First-principles data

As1 K1 Si1 Te1 (No. 29) / hybrid DFT (HSE06) / computed smallest direct gap: 2.40 eV / computed E_g^SOC: 1.87 eV
Zn2ZrMo4N8 (P2/c) / hybrid DFT (HSE06) / computed smallest direct gap: 1.67 eV
ScTa3S6 (R32) / hybrid DFT (HSE06) / computed smallest direct gap: 1.14 eV / calculated density: 6.86 g/cm^3 / energy above the convex hull of competing phases: 26 meV per atom
As8 Cd2 Cl12 Hg13 (No. 14) / hybrid DFT (HSE06) / computed smallest direct gap: 2.52 eV
Mo1 Nb1 O4 (No. 109) / r²SCANh / computed smallest direct gap: 1.28 eV / computed E_g^SOC: 1.15 eV / calculated density: 5.94 g/cm^3 / energy above the convex hull of competing phases: 20 meV per atom
Al4 As2 Mn1 P2 Se1 (No. 44) / hybrid DFT (HSE06) / computed smallest direct gap: 2.16 eV / calculated density: 3.36 g/cm^3 / energy above the convex hull of competing phases: 39 meV per atom
Ac1 Cd1 O1 P1 (No. 129) / hybrid DFT (HSE06) / computed smallest direct gap: 2.00 eV
LiGaO2 (Cm) / hybrid DFT (HSE06) / computed smallest direct gap: 3.42 eV / calculated density: 4.21 g/cm^3 / energy above the convex hull of competing phases: 33 meV per atom [expt.: LiGaO2 (Pna21): band gap = 5.6 eV (powder, optical band gap); LiGaO2 (orthorhombic, Pna21): density = 4.175 g/cm³]
H1 K1 N3 (No. 1) / HSEsol / computed smallest direct gap: 4.13 eV / calculated density: 1.57 g/cm^3 / energy above the convex hull of competing phases: 27 meV per atom
As6 Be2 Zn7 (No. 4) / hybrid DFT (HSE06) / computed smallest direct gap: 0.68 eV
As3 Cs3 Ga2 O12 (No. 36) / DFT (r2SCAN) / computed smallest direct gap: 3.63 eV
Ca1 N2 O2 Zr2 (No. 36) / rev-vdW-DF2 / computed smallest direct gap: 1.81 eV
Au1 P3 Si2 (No. 36) / HSEsol / computed smallest direct gap: 1.70 eV / computed E_g^SOC: 1.36 eV / calculated density: 5.14 g/cm^3 / energy above the convex hull of competing phases: 12 meV per atom
AlSbTe (Pnma) / hybrid DFT (HSE06) / computed smallest direct gap: 1.43 eV
Ge3 Se2 Te1 (No. 156) / HSE06+D3 / computed smallest direct gap: 0.90 eV / calculated density: 5.73 g/cm^3 / energy above the convex hull of competing phases: 36 meV per atom
platinum(IV) selenide (No. 166) / HSE06+D3 / computed smallest direct gap: 1.50 eV / computed E_g^SOC: 0.93 eV / calculated density: 8.31 g/cm^3 / energy above the convex hull of competing phases: 98 meV per atom [expt.: PtSe2 (1T, P-3m1): band gap = 0.62 eV (film, bilayer, scanning tunneling spectroscopy); PtSe2 (P-3m1): density = 9.53 g/cm³]